Calculated properties

## AlB2N3 (Cm), -2% uniaxial strain along [100]
r2SCAN+rVV10 results
lattice constant a: 5.614 Å
lattice parameter b: 2.632 Å
c-axis length: 7.017 Å
crystal density: 2.974 g/cc
mean nearest-neighbour (NN) spacing: 1.535 Å
shortest Al–X distance (X in the first shell): 1.824 Å

## Ba2CaAl (P4/mmm)
OFR2 results
mean density of states in a window of roughly ±0.2 eV centred on E_F: 0.849 states/eV per atom
⟨v_F⟩: 3.194 10⁵ m/s

## Lu2Sc2S3O4 (Amm2)
MACE-MPA-0+D3(BJ) (machine-learned potential) results
transverse wave speed c_T in a polycrystalline solid: 2.877 km s⁻¹
θ_D from the mean sound velocity: 389.8 K

## YSn (Cmcm)
PBEsol results
remark: without LO-TO splitting
highest Γ-point phonon frequency: 180 1/cm

## Cd3InAlS6 (R3m)
PET-OMat-S+D3(BJ) (machine-learned potential) results
Hill-averaged shear modulus G_H: 13.03 GPa
Hill-averaged Young's modulus: 36.33 GPa
c11: 70.02 GPa
c12: 47.66 GPa
c13: 47.90 GPa
c33: 91.98 GPa

## Y6Mg2AlIn3 (I4mm)
HSE06 results
mean density of states in a window of roughly ±0.4 eV centred on E_F: 0.476 states/eV per atom

## Co4PtAl5 (P4/mmm), +3.38% shear strain between [110] and [001]
r²SCAN results
mean nearest-neighbour (NN) spacing: 2.436 Å
shortest Pt–X distance (X in the first shell): 2.617 Å
longest Pt bond length in the first coordination shell: 2.805 Å

## Si (P21/m)
PET-OMat-S (machine-learned potential) results
cell volume per atom: 21.0 Å^3/atom
experiment: Si (Fd-3m): volume = 20.02 Å³/atom (298 K, diffraction)